Relaxed structures from a DFT study of Be on Bi's site in SrBi2Ta2O9 (Cmc21)

They can include metastable forms and reference structures, such as a clean host or a free molecule. Learned potentials proposed many of the starting structures, and made any amorphous part.

A periodic cell (BeBi15O72Sr8Ta16, charge +3, net moment 2 μB), relaxed in HSE06 with forces of up to 0.15 eV/Å left:
112
Lattice="0 0 -11.1166 0 11.1055 -5.5583 12.5713 -2.7764 0" pbc="T T T"
Bi 7.635 9.405 -16.593
O 10.54 8.372 -15.474
O 1.701 8.325 -15.434
O 6.247 8.565 -15.239
O 3.942 7.262 -14.173
O 8.652 4.5 -14.091
O 0.021 6.699 -14.064
Ta 10.485 4.134 -13.985
Sr 12.541 6.846 -14.016
Ta 2.064 6.924 -14.007
Bi 5.071 4.113 -13.655
Bi 7.588 6.722 -13.386
Bi 4.97 9.427 -13.317
O 10.553 2.691 -12.695
O 2.129 5.472 -12.691
O 1.719 8.268 -12.651
O 10.418 8.253 -12.734
O 1.76 2.724 -12.636
O 10.878 5.49 -12.639
O 6.03 2.654 -12.34
O 6.343 5.368 -12.339
O 6.264 8.131 -12.306
O 0.031 9.965 -11.389
Sr 12.554 -1.411 -11.298
O 8.643 1.074 -11.3
O 8.659 6.552 -11.313
O 3.94 9.281 -11.334
Ta 10.48 1.344 -11.203
O 3.97 3.752 -11.206
Ta 2.107 4.132 -11.218
O 0.066 4.31 -11.249
Sr 0.012 6.879 -11.224
Ta 10.52 6.931 -11.246
Ta 2.066 9.689 -11.224
Be 5.293 2.995 -11.022
Bi 7.719 4.393 -10.651
Bi 5.028 7.107 -10.631
O 2.037 0.003 -9.922
O 4.796 0.796 -9.899
O 10.52 2.805 -9.931
O 2.099 5.571 -9.911
O 10.921 5.58 -9.886
O 1.698 8.34 -9.873
O 10.546 8.357 -9.934
O 10.884 -0.021 -9.847
O 1.778 2.731 -9.82
O 6.163 3.097 -9.74
O 6.378 5.71 -9.518
O 6.257 8.458 -9.526
O 4.287 1.203 -8.901
O 8.526 -1.064 -8.609
O 8.679 4.563 -8.608
Ta 10.307 -1.377 -8.457
Ta 1.808 1.309 -8.457
Ta 10.55 4.176 -8.451
O 0.001 6.697 -8.524
O 3.938 7.314 -8.524
O 0.004 1.088 -8.407
Sr 12.568 1.41 -8.446
Ta 2.094 6.937 -8.437
Sr 0.009 9.737 -8.439
Bi 5.212 4.154 -8.003
Bi 7.668 6.764 -7.968
Bi 5.007 9.545 -7.855
Bi 7.625 1.239 -7.741
O 2.242 -0.077 -7.187
O 10.486 2.724 -7.176
O 10.818 -0.073 -7.11
O 1.856 2.689 -7.104
O 2.07 5.487 -7.142
O 10.857 5.515 -7.076
O 1.662 8.275 -7.093
O 10.518 8.28 -7.145
O 6.259 -0.114 -6.88
O 6.333 2.724 -6.852
O 6.42 5.451 -6.828
O 6.348 8.178 -6.804
O 8.62 1.106 -5.88
O 12.53 1.545 -5.803
O 8.638 6.725 -5.763
O 3.904 9.245 -5.816
Ta 10.544 1.378 -5.677
O 3.979 3.855 -5.652
Ta 2.166 4.127 -5.666
Sr 0.018 6.891 -5.659
Ta 2.075 9.677 -5.685
O 0.003 9.932 -5.749
Sr 12.537 -1.38 -5.61
Ta 10.521 6.914 -5.649
Bi 5.021 1.602 -5.076
Bi 7.574 4.372 -5.112
Bi 4.963 7.139 -5.091
Bi 7.511 -1.19 -4.986
O 2.06 0.02 -4.386
O 10.511 2.803 -4.375
O 2.038 5.563 -4.367
O 10.803 0.017 -4.313
O 1.667 2.792 -4.327
O 10.861 5.549 -4.309
O 6.281 2.973 -4.007
O 6.296 5.684 -3.973
O 6.253 0.146 -3.937
O 3.92 1.754 -3.135
O 8.62 -1.128 -2.977
Ta 10.483 -1.392 -2.884
O 0.008 1.184 -2.95
Ta 2.095 1.397 -2.896
Sr 0.016 4.147 -2.873
Bi 7.427 1.226 -2.082
O 2.108 -0.077 -1.614
O 10.853 -0.045 -1.519
O 6.38 -0.303 -1.051

A periodic cell (BeBi15O72Sr8Ta16, charge +3), relaxed in DD-RSH-CAM with forces of up to 0.11 eV/Å left:
112
Lattice="0 0 -11.1166 0 11.1055 -5.5583 12.5713 -2.7764 0" pbc="T T T"
Bi 7.642 9.369 -16.59
O 1.702 8.34 -15.455
O 10.563 8.358 -15.493
O 6.271 8.53 -15.23
O 3.918 7.293 -14.201
O 8.693 4.502 -14.129
O 0.034 6.705 -14.111
Ta 10.524 4.156 -14.013
Ta 2.056 6.941 -14.017
Sr 12.569 6.92 -14.036
Bi 5.051 4.081 -13.562
Bi 7.533 6.798 -13.502
Bi 4.993 9.497 -13.315
O 10.573 2.722 -12.713
O 2.11 5.486 -12.725
O 10.911 5.507 -12.678
O 1.702 8.274 -12.665
O 10.482 8.269 -12.727
O 6.428 5.357 -12.416
O 6.211 8.095 -12.368
O 6.001 2.629 -12.289
O 3.929 9.351 -11.394
O 8.687 1.063 -11.333
Sr 0 1.371 -11.264
O 3.941 3.724 -11.332
O 0.062 4.343 -11.293
O 8.693 6.449 -11.324
Ta 10.592 6.946 -11.257
O 12.567 7.158 -11.33
Ta 10.513 1.364 -11.231
Ta 2.07 4.142 -11.238
Sr 0.021 6.898 -11.241
Ta 2.081 9.699 -11.244
Be 5.069 2.738 -11.086
Bi 7.795 4.605 -10.794
Bi 5.037 7.075 -10.592
O 2.116 0.01 -9.926
O 10.9 -0.001 -9.887
O 1.748 2.763 -9.879
O 10.551 2.805 -9.945
O 2.11 5.569 -9.946
O 10.927 5.57 -9.909
O 1.71 8.336 -9.905
O 10.512 8.349 -9.947
O 5.609 2.342 -9.683
O 6.376 5.611 -9.625
O 6.249 8.433 -9.545
O 4.87 1.238 -9.245
O 8.616 -1.069 -8.611
O 8.716 4.588 -8.637
O 0.022 6.715 -8.56
O 3.934 7.312 -8.558
Ta 10.397 -1.367 -8.482
O 0.045 1.142 -8.519
Ta 1.935 1.349 -8.481
Sr 0.009 4.175 -8.475
Ta 10.565 4.178 -8.476
Ta 2.08 6.953 -8.461
Sr 0.032 9.735 -8.46
O 3.982 1.709 -8.288
Bi 7.632 6.623 -7.904
Bi 5.003 9.496 -7.803
Bi 7.578 1.186 -7.712
Bi 5.012 4.017 -7.69
O 2.041 -0.086 -7.17
O 10.547 2.746 -7.179
O 2.056 5.502 -7.178
O 10.588 8.305 -7.159
O 10.872 -0.047 -7.131
O 1.762 2.721 -7.118
O 10.897 5.531 -7.111
O 1.683 8.288 -7.122
O 6.318 -0.182 -6.782
O 6.351 2.678 -6.762
O 6.376 5.403 -6.753
O 6.346 8.163 -6.787
O 8.665 1.109 -5.913
O 3.942 3.88 -5.819
O 0.005 4.35 -5.801
O 8.681 6.731 -5.827
O 3.902 9.221 -5.848
O 0.036 9.934 -5.753
Sr 0.003 1.387 -5.68
Ta 10.55 1.382 -5.7
Ta 2.066 4.149 -5.688
Sr 0.023 6.918 -5.685
Ta 10.557 6.922 -5.681
Ta 2.082 9.695 -5.681
Bi 4.948 7.136 -5.055
Bi 5.041 1.516 -4.989
Bi 7.564 4.33 -5.042
Bi 7.537 -1.235 -4.921
O 2.066 0.01 -4.39
O 10.84 0.017 -4.353
O 1.709 2.798 -4.354
O 10.546 2.793 -4.392
O 2.057 5.571 -4.393
O 10.886 5.558 -4.345
O 6.229 2.994 -3.979
O 6.333 5.73 -3.968
O 6.302 0.135 -3.918
O 3.91 1.747 -3.104
O 8.668 -1.099 -2.969
O 0.022 1.18 -3.021
Ta 10.527 -1.38 -2.901
Ta 2.074 1.393 -2.901
Sr 0.016 4.163 -2.898
Bi 7.438 1.204 -2.01
O 2.087 -0.059 -1.616
O 10.898 -0.029 -1.553
O 1.718 2.732 -1.56
O 6.408 -0.336 -1.033

A periodic cell (BeBi15O72Sr8Ta16, charge +2, net moment 1 μB), relaxed in DD-RSH-CAM with forces of up to 0.16 eV/Å left:
112
Lattice="0 0 -11.1166 0 11.1055 -5.5583 12.5713 -2.7764 0" pbc="T T T"
Bi 7.623 9.346 -16.592
O 1.691 8.328 -15.454
O 10.589 8.349 -15.488
O 6.228 8.544 -15.258
O 3.914 7.251 -14.218
O 8.688 4.504 -14.134
O 0.026 6.688 -14.102
Ta 10.51 4.142 -14.015
Ta 2.043 6.918 -14.028
Sr 12.558 6.896 -14.028
Bi 5.044 4.069 -13.588
Bi 7.573 6.716 -13.385
Bi 4.97 9.439 -13.311
O 1.745 2.73 -12.666
O 10.578 2.714 -12.709
O 2.111 5.479 -12.714
O 10.905 5.5 -12.677
O 1.708 8.259 -12.675
O 10.514 8.275 -12.732
O 6.382 5.307 -12.377
O 5.97 2.607 -12.302
O 6.223 8.068 -12.33
O 8.692 6.558 -11.379
O 3.912 9.31 -11.38
O 0.026 9.932 -11.363
Sr 12.566 -1.413 -11.285
O 8.684 1.083 -11.323
O 3.955 3.757 -11.253
O 0.066 4.329 -11.282
Ta 10.537 6.933 -11.266
Ta 10.512 1.354 -11.233
Ta 2.09 4.135 -11.232
Sr 0.013 6.889 -11.242
Ta 2.051 9.69 -11.24
Be 5.249 2.974 -10.982
Bi 7.682 4.408 -10.639
Bi 5.037 7.121 -10.604
O 2.08 0.003 -9.935
O 10.899 -0.016 -9.886
O 1.754 2.753 -9.866
O 10.547 2.795 -9.937
O 2.09 5.566 -9.929
O 10.914 5.569 -9.913
O 1.7 8.328 -9.899
O 10.551 8.34 -9.935
O 6.129 3.174 -9.75
O 6.451 5.805 -9.593
O 6.203 8.519 -9.553
O 4.843 0.854 -8.954
O 8.598 -1.116 -8.627
O 8.703 4.562 -8.612
O 0.008 6.714 -8.557
Ta 10.378 -1.38 -8.486
O 0.042 1.123 -8.5
Ta 1.897 1.328 -8.485
Sr 0.004 4.175 -8.465
Ta 10.564 4.17 -8.474
Ta 2.079 6.943 -8.453
O 3.915 7.336 -8.532
Sr 0.011 9.734 -8.466
O 4.049 1.704 -8.396
Bi 5.144 4.032 -7.924
Bi 7.671 6.685 -7.947
Bi 7.515 1.176 -7.764
Bi 4.989 9.507 -7.807
O 2.116 -0.085 -7.186
O 10.546 2.75 -7.176
O 2.036 5.497 -7.161
O 10.853 -0.058 -7.14
O 1.772 2.714 -7.128
O 10.879 5.529 -7.11
O 1.655 8.281 -7.12
O 10.568 8.295 -7.15
O 6.306 -0.226 -6.785
O 6.329 2.673 -6.825
O 6.448 5.387 -6.848
O 6.345 8.154 -6.816
O 8.648 1.108 -5.969
O 3.881 9.204 -5.852
O 12.533 1.548 -5.8
O 8.679 6.726 -5.764
O 0.029 9.93 -5.766
Sr 12.545 -1.392 -5.669
Ta 10.537 1.374 -5.707
O 3.935 3.829 -5.745
Ta 2.121 4.118 -5.696
Sr 0.021 6.884 -5.688
Ta 10.549 6.911 -5.673
Ta 2.068 9.682 -5.689
Bi 7.553 4.362 -5.079
Bi 4.95 7.109 -5.06
Bi 7.51 -1.186 -4.953
Bi 5.014 1.579 -5.019
O 2.057 0.005 -4.391
O 1.671 2.781 -4.355
O 10.52 2.783 -4.386
O 2.03 5.552 -4.389
O 10.802 0.003 -4.35
O 10.898 5.542 -4.342
O 6.23 2.998 -3.996
O 6.302 5.696 -3.987
O 6.302 0.187 -3.929
O 3.898 1.755 -3.14
O 0.024 1.185 -2.99
Ta 10.499 -1.391 -2.902
O 8.655 -1.12 -2.95
Ta 2.066 1.389 -2.908
Sr 0.014 4.145 -2.912
Bi 7.411 1.208 -2.015
O 2.089 -0.067 -1.622
O 10.889 -0.035 -1.551
O 6.404 -0.344 -1.036

A periodic cell (BeBi15O72Sr8Ta16, charge +1), relaxed in DD-RSH-CAM with forces of up to 0.21 eV/Å left:
112
Lattice="0 0 -11.1166 0 11.1055 -5.5583 12.5713 -2.7764 0" pbc="T T T"
O 10.448 8.405 -15.541
O 1.657 8.373 -15.438
O 6.285 8.548 -15.165
O 12.562 3.964 -14.131
O 3.878 7.349 -14.136
Ta 10.492 4.212 -13.994
O 8.659 4.56 -14.041
Ta 2.037 6.96 -14.021
Sr 0.002 9.756 -14.005
Bi 7.565 6.65 -13.423
Bi 4.961 9.459 -13.316
Bi 5.005 3.912 -13.244
O 10.564 2.755 -12.73
O 2.006 5.54 -12.71
O 1.654 8.313 -12.662
O 10.446 8.284 -12.736
O 1.71 2.766 -12.648
O 10.901 5.542 -12.649
O 6.257 2.516 -12.256
O 6.33 5.365 -12.281
O 6.165 8.055 -12.328
O 8.698 1.068 -11.47
O 3.906 3.986 -11.356
O 3.87 9.384 -11.407
O 0.007 4.389 -11.287
O 8.669 6.527 -11.328
O 12.543 7.191 -11.307
Sr 0.007 1.402 -11.204
Ta 10.51 1.398 -11.236
Ta 2.07 4.178 -11.212
Sr 12.565 4.154 -11.237
Ta 10.5 6.948 -11.22
Ta 2.022 9.72 -11.236
O 6.228 0.274 -10.911
Be 6.164 1.872 -10.859
Bi 7.734 -1.48 -10.665
Bi 5.074 6.982 -10.703
Bi 7.678 4.378 -10.587
O 10.484 2.849 -9.952
O 2.049 0.04 -9.901
O 10.854 0.059 -9.884
O 1.729 2.81 -9.852
O 2.049 5.614 -9.909
O 10.884 5.6 -9.871
O 1.661 8.368 -9.88
O 10.485 8.401 -9.949
O 6.397 2.742 -9.639
O 6.338 5.634 -9.572
O 6.176 8.415 -9.575
O 8.609 -1.061 -8.748
O 12.479 -1.592 -8.555
O 8.669 4.553 -8.574
Ta 10.515 -1.372 -8.452
Sr 12.555 1.395 -8.452
O 12.549 3.937 -8.536
O 3.86 7.4 -8.481
Ta 2.129 1.421 -8.447
Ta 10.517 4.186 -8.446
Ta 2.012 6.968 -8.433
Sr 12.559 6.984 -8.445
O 3.906 1.754 -8.295
Bi 5.078 3.683 -8.039
Bi 4.84 9.311 -7.879
Bi 7.508 6.686 -7.813
Bi 7.661 1.169 -7.648
O 1.973 -0.026 -7.15
O 10.474 2.74 -7.177
O 10.522 8.296 -7.184
O 10.778 -0.026 -7.105
O 1.605 2.763 -7.104
O 2.02 5.527 -7.145
O 10.876 5.528 -7.089
O 1.601 8.318 -7.102
O 6.369 -0.247 -6.81
O 6.345 2.598 -6.755
O 6.199 8.146 -6.783
O 6.32 5.347 -6.743
O 3.829 9.242 -5.862
O 8.639 1.094 -5.79
O 12.507 1.627 -5.768
O 3.88 3.729 -5.836
O 8.645 6.689 -5.807
Sr 12.565 -1.383 -5.677
Ta 2.098 4.136 -5.693
Ta 10.502 6.942 -5.675
O 12.552 7.197 -5.734
Ta 2.036 9.733 -5.66
Ta 10.542 1.42 -5.643
Sr 12.57 4.165 -5.646
Bi 7.451 4.333 -5.111
Bi 5.028 7.117 -5.058
Bi 7.499 -1.275 -4.952
Bi 5.001 1.568 -4.987
O 2.044 0.037 -4.368
O 10.47 2.85 -4.377
O 2.061 5.586 -4.38
O 10.854 0.056 -4.317
O 1.65 2.819 -4.327
O 10.852 5.609 -4.316
O 6.257 2.907 -3.976
O 6.334 5.733 -3.972
O 6.327 0.132 -3.922
O 3.877 1.754 -3.073
O 12.563 -1.588 -2.998
O 8.658 -0.993 -2.981
Ta 10.514 -1.358 -2.884
Ta 2.041 1.414 -2.89
Sr 0.016 4.208 -2.875
Bi 7.614 1.24 -2.358
O 2.025 -0.027 -1.596
O 10.909 -0.025 -1.541
O 6.341 -0.093 -1.167

A periodic cell (BeBi15O72Sr8Ta16, charge -1), relaxed in DD-RSH-CAM:
112
Lattice="0 0 -11.1166 0 11.1055 -5.5583 12.5713 -2.7764 0" pbc="T T T"
O 10.526 8.368 -15.519
O 6.164 8.567 -15.134
O 8.667 4.51 -14.166
O 3.872 7.284 -14.163
O 12.538 3.953 -14.143
Ta 10.511 4.181 -14.035
Ta 2.044 6.962 -14.048
Sr 12.568 6.981 -14.044
Bi 4.99 3.961 -13.376
Bi 7.533 6.774 -13.361
Bi 5.031 9.568 -13.411
O 10.55 8.286 -12.757
O 10.504 2.734 -12.746
O 1.956 5.536 -12.745
O 10.88 5.521 -12.683
O 1.665 8.309 -12.696
O 6.22 8.172 -12.354
O 6.312 2.745 -12.341
O 6.315 5.416 -12.309
O 3.887 4.023 -11.451
O 8.641 1.067 -11.361
O 8.675 6.655 -11.406
O 3.881 9.333 -11.351
O 0.005 9.948 -11.358
Sr 12.569 -1.403 -11.257
Ta 10.497 1.382 -11.258
O 12.536 1.596 -11.336
Ta 2.067 4.162 -11.272
Ta 10.506 6.933 -11.261
Ta 2.06 9.704 -11.263
Sr 12.563 4.14 -11.249
Bi 7.318 4.133 -10.695
Bi 7.4 -1.038 -10.634
Bi 4.999 7.087 -10.632
O 1.98 -0.006 -9.961
O 10.501 2.812 -9.962
O 2.002 5.583 -9.955
O 10.555 8.362 -9.963
O 10.871 0.02 -9.911
O 1.727 2.799 -9.918
O 10.875 5.577 -9.909
O 1.657 8.352 -9.911
O 6.234 8.429 -9.564
O 6.195 0.236 -9.459
Be 5.331 1.514 -9.498
O 6.127 2.844 -9.46
O 6.201 5.578 -9.534
O 3.972 1.554 -8.768
O 0.045 1.194 -8.558
O 12.563 3.919 -8.552
O 3.87 7.278 -8.628
Ta 10.494 -1.371 -8.483
O 8.68 -1 -8.528
Ta 2.108 1.381 -8.528
Sr 0.021 4.162 -8.481
Ta 10.464 4.177 -8.482
O 8.655 4.506 -8.545
Ta 2.03 6.945 -8.482
Sr 12.556 6.962 -8.484
Bi 5.075 4.028 -7.887
Bi 7.541 6.709 -7.879
Bi 5.033 9.514 -7.854
Bi 7.628 1.194 -7.742
O 2.087 -0.035 -7.19
O 1.802 2.74 -7.155
O 10.501 2.721 -7.185
O 2.065 5.51 -7.173
O 10.526 8.289 -7.194
O 10.908 -0.036 -7.129
O 10.889 5.516 -7.131
O 1.654 8.293 -7.136
O 6.343 -0.161 -6.753
O 6.24 2.602 -6.766
O 6.331 5.373 -6.802
O 6.242 8.142 -6.79
O 8.674 6.594 -5.891
O 8.695 1.003 -5.808
O 12.568 1.592 -5.815
O 12.554 7.157 -5.812
O 3.869 9.305 -5.85
Sr 0.023 1.371 -5.727
Ta 10.55 1.376 -5.7
O 3.919 3.831 -5.716
Ta 2.105 4.148 -5.696
Sr 12.558 4.141 -5.709
Ta 10.505 6.934 -5.713
Ta 2.052 9.698 -5.72
Bi 5.045 1.581 -5.089
Bi 5.034 7.144 -5.076
Bi 7.521 -1.236 -5.041
Bi 7.538 4.347 -5.037
O 2.051 0.039 -4.403
O 1.662 2.794 -4.36
O 10.524 2.807 -4.407
O 2.017 5.58 -4.396
O 10.862 5.585 -4.356
O 1.658 8.342 -4.365
O 10.906 0.021 -4.347
O 6.303 0.13 -3.996
O 6.277 2.892 -4.006
O 6.349 5.744 -4.019
O 8.68 -1.087 -3.074
O 3.889 1.775 -3.055
O 0.009 1.171 -2.982
Ta 10.509 -1.372 -2.926
Ta 2.066 1.4 -2.924
Sr 0.003 4.186 -2.913
Bi 7.46 1.267 -2.262
O 2.055 -0.048 -1.632
O 10.86 -0.029 -1.568
O 1.692 2.758 -1.569
O 6.323 -0.194 -1.257

A periodic cell (BeBi15O72Sr8Ta16, net moment 1 μB), relaxed in DD-RSH-CAM with forces of up to 0.10 eV/Å left:
112
Lattice="0 0 -11.1166 0 11.1055 -5.5583 12.5713 -2.7764 0" pbc="T T T"
O 10.51 8.366 -15.521
O 6.139 8.569 -15.138
O 12.537 3.969 -14.158
O 8.678 4.546 -14.182
O 3.865 7.302 -14.163
Ta 2.034 6.977 -14.05
Ta 10.514 4.19 -14.037
Sr 12.568 6.988 -14.045
Bi 7.512 6.753 -13.376
Bi 5.005 9.55 -13.408
Bi 5.071 3.774 -13.332
O 10.562 8.292 -12.755
O 10.524 2.736 -12.744
O 10.887 5.529 -12.683
O 1.931 5.555 -12.748
O 1.662 8.326 -12.7
O 6.306 5.327 -12.375
O 6.203 8.15 -12.352
O 6.347 2.615 -12.289
O 3.885 3.983 -11.59
O 8.661 1.042 -11.365
O 8.667 6.636 -11.409
Sr 12.564 -1.412 -11.251
Ta 10.498 1.376 -11.263
Ta 2.014 4.174 -11.29
Sr 12.561 4.162 -11.255
O 0.001 4.382 -11.315
Ta 10.492 6.935 -11.263
O 3.88 9.325 -11.347
Ta 2.057 9.715 -11.258
O 0.009 9.958 -11.326
Bi 7.395 -1.068 -10.606
Bi 7.359 4.141 -10.616
Bi 4.975 7.111 -10.632
O 1.978 -0.004 -9.963
O 10.511 2.805 -9.972
O 2.067 5.579 -9.97
O 10.53 8.367 -9.961
O 10.881 0.02 -9.917
O 1.763 2.809 -9.934
O 10.87 5.578 -9.913
O 1.664 8.355 -9.914
O 6.223 5.616 -9.552
O 6.218 8.452 -9.56
O 6.2 0.235 -9.457
Be 5.337 1.513 -9.486
O 6.134 2.855 -9.424
O 3.981 1.556 -8.754
O 0.048 1.206 -8.574
O 8.651 4.472 -8.595
O 0.001 6.688 -8.579
O 3.875 7.302 -8.625
Ta 10.497 -1.366 -8.482
O 8.682 -0.982 -8.508
Ta 2.112 1.384 -8.529
Sr 0.022 4.157 -8.478
Ta 10.473 4.171 -8.492
Ta 2.034 6.95 -8.483
Sr 12.547 6.954 -8.493
Bi 7.509 6.736 -7.903
Bi 5.051 4.006 -7.843
Bi 5.015 9.503 -7.848
Bi 7.621 1.176 -7.732
O 2.084 -0.025 -7.186
O 1.796 2.747 -7.166
O 10.502 2.723 -7.188
O 2.064 5.514 -7.178
O 10.501 8.291 -7.192
O 10.915 -0.031 -7.132
O 10.88 5.512 -7.144
O 1.652 8.297 -7.144
O 6.347 5.354 -6.822
O 6.217 8.114 -6.797
O 6.327 -0.175 -6.744
O 6.209 2.573 -6.718
O 8.667 6.528 -5.869
O 3.866 9.306 -5.852
O 8.698 0.987 -5.809
O 12.569 1.599 -5.813
O 12.543 7.158 -5.823
Sr 0.019 1.373 -5.737
Ta 10.547 1.378 -5.7
O 3.909 3.819 -5.731
Sr 12.556 4.149 -5.712
Ta 2.09 4.155 -5.697
Ta 10.505 6.934 -5.716
Ta 2.049 9.704 -5.723
Bi 7.504 -1.219 -5.059
Bi 5.013 1.588 -5.097
Bi 7.574 4.451 -5.074
Bi 4.991 7.146 -5.072
O 2.101 0.059 -4.398
O 1.652 2.795 -4.368
O 10.523 2.805 -4.404
O 2.025 5.584 -4.396
O 10.868 5.588 -4.363
O 1.653 8.349 -4.374
O 10.912 0.02 -4.35
O 6.35 5.786 -4.051
O 6.316 0.189 -4.015
O 6.183 3 -3.971
O 8.681 -1.05 -3.06
O 0.015 1.154 -2.994
O 3.881 1.894 -2.994
Ta 10.505 -1.372 -2.932
Ta 2.037 1.412 -2.92
Sr 12.564 1.429 -2.938
Bi 7.539 1.179 -2.253
O 2.061 -0.034 -1.631
O 10.889 -0.022 -1.574
O 1.645 2.764 -1.577
O 6.37 -0.251 -1.27

A periodic cell (BeBi15O72Sr8Ta16, charge +3, net moment 2 μB), relaxed in DD-RSH-CAM with forces of up to 0.22 eV/Å left:
112
Lattice="0 0 -11.1166 0 11.1055 -5.5583 12.5713 -2.7764 0" pbc="T T T"
Bi 7.631 9.346 -16.573
O 10.58 8.357 -15.469
O 1.69 8.318 -15.45
O 6.232 8.538 -15.243
O 3.915 7.228 -14.201
O 8.679 4.476 -14.134
O 0.017 6.713 -14.079
Ta 10.51 4.132 -13.995
Ta 2.045 6.921 -14.017
Sr 12.54 6.856 -14.021
Bi 5.077 4.128 -13.622
Bi 7.583 6.746 -13.337
Bi 4.987 9.439 -13.265
O 1.756 2.735 -12.655
O 10.585 2.712 -12.69
O 2.087 5.483 -12.69
O 10.878 5.498 -12.661
O 1.728 8.273 -12.672
O 10.47 8.269 -12.722
O 6.378 5.339 -12.353
O 5.984 2.655 -12.31
O 6.236 8.098 -12.301
O 3.923 9.315 -11.353
O 0.034 9.944 -11.396
Sr 12.552 -1.413 -11.307
O 8.668 1.126 -11.305
O 0.062 4.3 -11.256
O 8.68 6.574 -11.339
Ta 10.536 6.933 -11.254
Ta 10.502 1.349 -11.209
O 3.952 3.788 -11.229
Ta 2.088 4.137 -11.225
Sr 0.014 6.886 -11.234
Ta 2.051 9.691 -11.229
Be 5.261 3.043 -11.007
Bi 7.702 4.402 -10.614
Bi 5.028 7.122 -10.562
O 4.776 0.777 -9.956
O 2.008 -0.011 -9.92
O 10.886 -0.025 -9.865
O 10.564 2.793 -9.921
O 2.072 5.561 -9.91
O 10.918 5.574 -9.903
O 1.703 8.334 -9.895
O 10.576 8.341 -9.926
O 1.784 2.724 -9.844
O 6.128 3.164 -9.739
O 6.418 5.763 -9.536
O 6.232 8.493 -9.516
O 4.294 1.162 -8.955
O 8.561 -1.105 -8.606
O 8.697 4.556 -8.606
Ta 10.333 -1.379 -8.466
Ta 1.801 1.317 -8.468
Sr 12.567 1.416 -8.455
Ta 10.562 4.179 -8.459
O 0.007 6.726 -8.54
O 3.918 7.317 -8.531
Sr 0.011 9.737 -8.453
O 0.009 1.112 -8.426
Ta 2.076 6.939 -8.443
Bi 5.206 4.131 -7.927
Bi 7.679 6.728 -7.935
Bi 4.999 9.53 -7.795
Bi 7.606 1.216 -7.715
O 2.196 -0.06 -7.185
O 10.54 2.751 -7.167
O 10.816 -0.056 -7.129
O 1.848 2.7 -7.13
O 2.035 5.505 -7.142
O 10.858 5.532 -7.098
O 1.66 8.283 -7.109
O 10.554 8.298 -7.138
O 6.27 -0.14 -6.865
O 6.305 2.676 -6.86
O 6.449 5.422 -6.838
O 6.351 8.168 -6.804
O 8.642 1.139 -5.904
O 12.533 1.52 -5.815
O 8.662 6.746 -5.766
O 3.881 9.245 -5.828
O 0.007 9.918 -5.764
Ta 10.555 1.375 -5.688
O 3.951 3.875 -5.693
Ta 2.141 4.126 -5.677
Sr 0.014 6.881 -5.675
Ta 10.542 6.914 -5.653
Ta 2.053 9.674 -5.691
Sr 12.534 -1.385 -5.628
Bi 5.031 1.579 -5.012
Bi 7.581 4.373 -5.03
Bi 4.949 7.112 -5.035
Bi 7.52 -1.191 -4.916
O 2.026 0.008 -4.382
O 10.551 2.784 -4.372
O 1.998 5.546 -4.367
O 10.802 0.006 -4.333
O 1.675 2.78 -4.345
O 10.871 5.544 -4.329
O 6.25 2.995 -3.99
O 6.299 5.688 -3.962
O 6.283 0.17 -3.924
O 3.902 1.732 -3.135
O 8.642 -1.152 -2.983
O 0.008 1.202 -2.961
Ta 10.504 -1.393 -2.886
Ta 2.08 1.392 -2.9
Sr 0.013 4.148 -2.891
Bi 7.401 1.236 -1.999
O 2.075 -0.063 -1.608
O 10.854 -0.034 -1.537
O 6.403 -0.33 -1.021
